Simulation summary

beta-silicon nitride, shear strain of +1.5% between the [112̄0] and [11̄00] directions by GLLB-SC → calculated smallest direct gap 7.424 eV; vs lab value: unstrained Si3N4 (γ, spinel, Fd-3m): band gap 5.05 eV
HfO₈SnZr₂ (Amm2, No. 38) by HSE06@PBE → calculated smallest direct gap 4.649 eV
AlGa₃O₆ (Cm, No. 8), -1.6% biaxial strain parallel to (100) by PBE → calculated smallest direct gap 2.645 eV; vs lab value: Al0.5Ga1.5O3 (alloy, monoclinic beta, C2/m): band gap 5.15 eV (film, XPS energy loss onset)
Mg₄SeTe₃ (Cm, No. 8), +1.5% biaxial strain parallel to (001) by B3LYP → calculated smallest direct gap 3.172 eV
rock-salt calcium sulphide (Fm3̄m, No. 225), +2% uniaxial deformation along [001], cell otherwise fixed by B3LYP → calculated smallest direct gap 4.792 eV; vs lab value: unstrained CaS (NaCl type, Fm-3m): smallest direct gap 5.34 eV (single crystal, 2 K, direct gap at X point)
vacancy-ordered double perovskite cesium hexachlorostannate(IV) (Fm3̄m, No. 225) by r2SCAN0 → calculated smallest direct gap 5.081 eV; vs lab value: optical gap 4.4 eV (cubic vacancy-ordered perovskite, powder, optical absorption)
AlCdInO₄ (R3m, No. 160) by mBJ → calculated smallest direct gap 2.632 eV
antimony(III) sulfide (Pnma, No. 62), +1.5% uniaxial deformation along [010], cell otherwise fixed by PBE0 → calculated smallest direct gap 2.504 eV; vs lab value: unstrained Sb2S3 (Pnma): smallest direct gap 1.72 eV (single crystal, optical absorption)